First-principles data

At the GGA-PBE level, Pb2SiSe4 in P2_1/c ([001] axis strained uniaxially by +1%) shows a volume of 31 Å³ per atom. Experimentally, unstrained Pb2SiSe4 (P21/c) has a volume of 27.97 Å³/atom (diffraction).
According to PET-MAD-S 1.6 (machine-learned potential), Li2Co3SbO8 in R-3m has a volume of 10 Å³ per atom.